{"compound": "As1 Bi1 N2 Sr6", "space_group": "Fm-3m", "system": "in the unit cell of Sr6N2BiSb", "method": "DFT-PBE", "G_H [GPa]": 35.69, "Young's modulus (Voigt–Reuss–Hill average) [GPa]": 82.85, "elastic stiffness coefficient c11 [GPa]": 90.84, "elastic stiffness coefficient c12 [GPa]": 15.65, "elastic stiffness coefficient c44 [GPa]": 34.47}
{"compound": "alpha-quartz SiO2", "space_group": "P3221", "experiment": "shear modulus 44.3 GPa (295 K, Voigt-Reuss-Hill average of measured elastic constants), Young's modulus 76 GPa (quartz, single crystal, whisker, along whisker axis), C11 86.8 GPa (experiment quoted from Kushibiki et al.), C12 7.04 GPa (quartz, single crystal), C13 11.91 GPa (quartz, single crystal, constant electric field), C33 107.2 GPa (alpha quartz, single crystal)", "method": "rigid-ion Morse (force field)", "G_H [GPa]": 40.73, "Young's modulus (Voigt–Reuss–Hill average) [GPa]": 90.06, "elastic stiffness coefficient c11 [GPa]": 86.61, "elastic stiffness coefficient c12 [GPa]": 8.85, "elastic stiffness coefficient c13 [GPa]": 11.79, "elastic stiffness coefficient c33 [GPa]": 106.3}